Calculated properties

Crystal & Symmetry & Case & Functional & Remark & Result & experiment \\
\hline
Ag$_2$W$_3$Mo$_3$O$_{16}$ & C2 & - & SG4 & - & computed band-gap energy 0.00 eV & - \\
anatase HfO$_2$ & I4$_1$/amd & P = 3 GPa & DFT-r2SCAN & - & a 3.965 Å; c lattice constant 10.39 Å; mass per unit volume 8.555 g/cm^3; average nearest-neighbor distance 2.041 Å; shortest Hf–X distance (X in the first shell) 2.041 Å; longest Hf–X distance (X = first-shell neighbor) 2.112 Å & HfO2 (phase not stated) at ambient pressure: density = 10.1 g/cm³ \\
Cd3AsClI2 & Pm & - & EV93 & - & m$_e$* 0.20 m_0 & - \\
KNaS$_2$O$_5$ & P2$_1$/m & - & DFT-r2SCAN & - & computed band-gap energy 4.01 eV & - \\
GaAl$_2$BAs$_4$ & Amm2 & - & LAK & - & directional harmonic mean hole mass ⟨1/m$_h$*⟩⁻¹ 0.229 m_0 & - \\
CdAl$_4$P$_4$Te & R3m & uniaxial strain ε = +1% along [11$\bar{2}$0] & SevenNet-0 (machine-learned potential) & - & average volume per atom 23.1 A^3/atom & - \\
half-Heusler TiIrSb & - & +2.4% axial strain along [110] at fixed cross-section & DFT-r2SCAN & - & computed lowest direct band-gap energy E$_{dir}$ 1.806 eV & unstrained TiIrSb (F-43m): smallest direct gap = 2.4 eV (powder, diffuse reflectance) \\
NiAs-type PtSn & - & under biaxial strain of +0.8% in the (11$\bar{2}$0) plane & revTPSS & - & electronic density of states near the Fermi level (within about 0.2 eV) 0.366 states/eV per atom; Fermi velocity averaged over the Fermi surface 9.800 10⁵ m/s; ΔE vs. the undeformed cell 1.257 meV per atom; average in-plane stress (tensile positive) 1.377 GPa & - \\
Na3Au3H4F2 & Cm & - & TASK & - & m$_e$* 0.48 m_0 & - \\
AlSiCN & P3m1 & uniaxial strain ε = -2.4% along [11$\bar{2}$0] & DFT-PBEsol & - & ΔE vs. the undeformed cell 7.878 meV per atom; uniaxial stress σ (positive in tension) -10.13 GPa & - \\
ordered CdS$_{0.8}$Se$_{0.2}$ & R3m & - & DFT-HSE06 & without LO-TO splitting & maximum zone-center phonon frequency (no LO-TO splitting) 294 cm-1 & - \\
Y$_3$ZnAlIn & I4/mmm & - & DFT (LDA) & - & electronic density of states near the Fermi level (within about 0.4 eV) 0.630 states/eV per atom & - \\